| Formula | Space group | Case | Method | Remark | Result | experiment |
|---|---|---|---|---|---|---|
| Co-Cu compound CoCu₃ | Pm3̄m, #221 | - | DFT-PBE | - | wavenumber of the lowest-lying optical phonon at the Brillouin zone centre (negative if imaginary) 165.6 cm⁻¹ | - |
| GaAl₂PAs₂ | P3m1, #156 | +0.75% uniaxial strain along [0001] | PBEsol+D3 | - | directionally averaged hole effective mass (harmonic mean) 0.193 m₀; elastic strain energy 0.513 meV atom⁻¹; σ_uniaxial (tensile > 0) 1.019 GPa | - |
| In2Al3As5 | C2 | +1% biaxial strain in the (001) plane | SevenNet-l3i5+D3(BJ) (machine-learned potential) | - | volume 25.3 Å3/atom | - |
| NbNiAl2 | I-4m2 | - | DFT (r2SCAN) | - | N(E) within ~0.2 eV of E_F 0.824 states/eV per atom; mean carrier speed at the Fermi energy 3.080 10⁵ m/s | - |
| Ca2RuNbO6 | P4/mmm | - | SevenNet-l3i5 (machine-learned potential) | without LO-TO splitting | highest-frequency Γ mode without LO–TO splitting 766 cm⁻¹ | - |
| In₄AlP₄As | Imm2, #44 | - | GFN1-xTB (tight binding) | - | isotropic shear modulus μ (Hill approximation) 23.26 GPa; Hill-averaged Young's modulus 62.47 GPa; VRH Poisson's ratio 0.343; empirically predicted hardness H_V 3.512 GPa; polycrystalline longitudinal sound velocity 4.675 km s⁻¹; v_t (polycrystal) 2.285 km s⁻¹ | - |
| GaBNAs | P6̄m2, #187 | +2% uniaxial strain along [11-20], other dimensions held | HSE06@PBE | - | calculated smallest direct gap 1.258 eV | - |
| In₂NP | P3̄m1, #164 | - | rev-vdW-DF2 | - | N(E) within ~0.2 eV of E_F 0.401 states/eV per atom; mean carrier speed at the Fermi energy 6.734 10⁵ m/s | - |
| Sn₂Ge₅C | P3m1, #156 | - | MACE-MPA-0 (machine-learned potential) | - | isotropic shear modulus μ (Hill approximation) 31.22 GPa; Hill-averaged Young's modulus 80.63 GPa; C11 103.2 GPa; C12 43.48 GPa; C13 41.05 GPa; C33 123.6 GPa | - |
| potassium silver thallium fluoride K₂AgTlF₆ | Fm3̄m, #225 | - | PET-OMat-S+D3(BJ) (machine-learned potential) | - | wavenumber of the lowest-lying optical phonon at the Brillouin zone centre (negative if imaginary) -100.4 cm⁻¹ | - |
| TiSi₂O₆ | C2, #5 | - | DFT-PBEsol | - | a-axis lattice constant 9.401 Å; unit cell dimension b 4.967 Å; unit cell dimension c 5.689 Å; theoretical density 2.502 g/cc; mean distance to the closest neighbouring atom 1.647 Å; lattice angle β of the conventional cell 91.36 degrees | - |
| BaSrZr2O6 | P4/mmm | +1.2% biaxial strain in the (001) plane | DFT (r2SCAN) | - | volume 14.9 Å3/atom | - |
| Ca₂MgHgN₂I₂ | Cmm2, #35 | - | PBEsol+D3 | - | ΔE_f -0.94 eV/atom | - |
| Ti-Nb-Al compound TiNbAl₄ | F222, #22 | - | DFT (LDA) | - | N(E) within ~0.2 eV of E_F 1.128 states/eV per atom; highest spin moment of any atom 0.000 Bohr magnetons | - |
| ZnGeN2 | R3m | - | PET-OMat-S (machine-learned potential) | - | incompressibility 142 GPa | - |
| nickel oxide NiO₂ | - | sheet, -1.5% biaxial strain in its plane | WC | - | IP 8.19 eV | - |
| zinc-blende Sn₀.₅Ge₀.₅ | - | - | GFN1-xTB (tight binding) | - | volume 28.3 Å3/atom | - |
| Co3VAsO8 | C2/m | - | PBE+U | - | magnetic moment per atom 0.00 μB per atom | - |
| ZrTaN2 | P-6m2 | - | DFT (LDA) | - | ΔE_f -1.82 eV/atom | - |
| Co-Pt-Al compound Co₃Pt₃Al₂ | Fmmm, #69 | no spin | DFT (r2SCAN) | - | N(E) within ~0.4 eV of E_F 1.040 states/eV per atom | - |
| HfSn₂SiO₈ | Cmmm, #65 | - | DFT-PBEsol | - | calculated smallest direct gap 2.172 eV | - |
| zinc-blende MnAs | - | - | MACE-MPA-0 (machine-learned potential) | - | ΔE_f 0.13 eV/atom | MnAs (kaneite, P63/mmc): formation enthalpy -57.3 kJ/mol (single crystal, 298.15 K) |
| L12 Pt₃Ga | Pm3̄m, #221 | on the lattice of Pt3Al | DFT-PBEsol | - | N(E) within ~0.2 eV of E_F 0.609 states/eV per atom; mean carrier speed at the Fermi energy 3.601 10⁵ m/s; isotropic shear modulus μ (Hill approximation) 100.7 GPa; Hill-averaged Young's modulus 268.4 GPa; C11 370.7 GPa; C12 216.5 GPa | - |
| ZrSiC₂ | P6₃mc, #186 | - | TPSS | - | directionally averaged hole effective mass (harmonic mean) 0.244 m₀ | - |
| magnesium oxide MgO | Fm3̄m, #225 | +0.8% biaxial strain in the (111) plane | rigid-ion Morse (force field) | - | volume 9.6 Å3/atom | unstrained MgO (Fm-3m): volume 9.34 Å³/atom (diffraction) |
| HfZrTi2N4 | Cmmm | - | DFT (r2SCAN) | - | a-axis lattice constant 6.259 Å; unit cell dimension b 8.827 Å; unit cell dimension c 3.127 Å; theoretical density 8.102 g/cc; mean distance to the closest neighbouring atom 2.196 Å; shortest Zr–neighbor distance in the first coordination shell 2.229 Å | - |
| manganese oxide MnO₂ | P4₂nm, #102 | +2% biaxial strain in the (001) plane, other dimensions held | DFT-PBE | - | highest spin moment of any atom 2.542 Bohr magnetons; mean in-plane stress (negative in compression) 8.655 GPa | unstrained MnO2 (P42/mnm): ordered moment 2.34 μB (for Mn) |
| Li2TaAsO6 | R3 | - | DFT-PBEsol | - | volume 9.6 Å3/atom | - |
| TiBiFe2O6 | R3 | at 12 GPa | SCAN | - | N(E) within ~0.2 eV of E_F 0.712 states/eV per atom; spin polarization P close to the Fermi level -22.60 %; highest spin moment of any atom 3.830 Bohr magnetons | - |
| palladium vanadium oxide Pd₂VO₄ | P4₂/mbc, #135 | - | PBE+U | - | a-axis lattice constant 7.515 Å; unit cell dimension c 7.492 Å | - |
| PbTi2NbO6 | R32 | - | SevenNet-0 (machine-learned potential) | - | volume 11.8 Å3/atom | - |
| ordered Sn₀.₁₂₅Si₀.₃₇₅Ge₀.₅ | P4̄3m, #215 | +1% biaxial strain in the (001) plane | DFT-PBEsol | - | theoretical density 4.432 g/cc; mean distance to the closest neighbouring atom 2.450 Å; shortest Ge–neighbor distance in the first coordination shell 2.431 Å; longest Ge–neighbour distance in the first coordination sphere 2.581 Å; out-of-plane strain normal to (001) -0.828 % | - |